BaLa2ZnO5 (I4/mcm): theory against experiment

Lattice constant c
- calculated, revPBE+D3: 11.61 Å
- calculated, HSE06: 11.59 Å
- calculated, BLYP: 11.86 Å
- calculated, r2SCAN+rVV10: 11.54 Å
- calculated, GGA-PBEsol: 11.52 Å
- calculated, PBE0: 11.59 Å
- calculated, PBE+D3: 11.6 Å
- calculated, B3LYP: 11.72 Å
- calculated, r2SCAN+D3: 11.55 Å
- calculated, r²SCAN: 11.59 Å
- calculated, LDA: 11.38 Å
- calculated, r2SCANh: 11.57 Å
- calculated, GGA-PBE: 11.7 Å
- calculated, revPBE: 11.79 Å
- measured: 11.591 Å (diffraction)

Volume
- calculated, HSE06: 15.29 Å³/atom
- calculated, LDA: 14.51 Å³/atom
- calculated, r2SCAN+D3: 15.17 Å³/atom
- calculated, HSE06+D3: 14.77 Å³/atom
- calculated, HSEsol: 14.84 Å³/atom
- calculated, PBE0: 15.29 Å³/atom
- calculated, r2SCAN0: 15.17 Å³/atom
- calculated, GGA-PBE: 15.65 Å³/atom
- calculated, PBE+D3: 15.26 Å³/atom
- calculated, revPBE: 16.02 Å³/atom
- calculated, GGA-PBEsol: 14.95 Å³/atom
- calculated, r²SCAN: 15.35 Å³/atom
- calculated, BLYP: 16.32 Å³/atom
- calculated, RPBE: 16.16 Å³/atom
- measured: 15.38 Å³/atom (diffraction)